PET-OMAD-S (machine-learned potential) gives indium(III) oxide (C2/m, No. 12) (under uniaxial strain of +1.5% in the [100] direction) a mean atomic volume of 12 Å³/atom. Experimentally, unstrained In2O3 (R-3c) has a volume of 12.61 Å³/atom (diffraction).
GGA-PBEsol predicts that hcp gold (under uniaxial strain of +1% in the [11-20] direction) has a mean atomic volume of 17 Å³/atom. In experiments on unstrained Au (P63/mmc), the volume is 17.77 Å³/atom (diffraction).
AM05 gives Ca3SnSe4 (P4/mmm, No. 123) (under biaxial strain of -2.4% in the (001) plane) a mean atomic volume of 25 Å³/atom.
r²SCAN+D3(BJ) predicts that Rb2WO2F4 (C2/m, No. 12) has a mean atomic volume of 16 Å³/atom.
r²SCAN+SOC predicts that NbWTiC3 (Cm) has a mean atomic volume of 11 Å³/atom.
PET-MAD-S 1.6 (machine-learned potential) gives MoWGe2Si2 (C2/m, No. 12) a mean atomic volume of 14 Å³/atom.
HSEsol gives Fe2Ga3 (P-3m1) a mean atomic volume of 15 Å³/atom.
AM05 gives RbLiS (P-6m2) a mean atomic volume of 25 Å³/atom. Measurements on RbLiS (P4/nmm) find a volume of 23.67 Å³/atom (diffraction).
HSE06 gives MgZn3S2Te2 (C2) (+0.8% uniaxial strain along [100]) a mean atomic volume of 25 Å³/atom.
r²SCAN gives Mg5CdSe6 (Cm, No. 8) a mean atomic volume of 27 Å³/atom.
rVV10 predicts that ordered BCl1.5I1.5 (Pm, No. 6) (under 3 GPa) has a mean atomic volume of 27 Å³/atom.
rSCAN gives zincblende aluminum arsenide (F-43m, No. 216) a mean atomic volume of 23 Å³/atom. In the lab, it shows a volume of 22.67 Å³/atom (diffraction).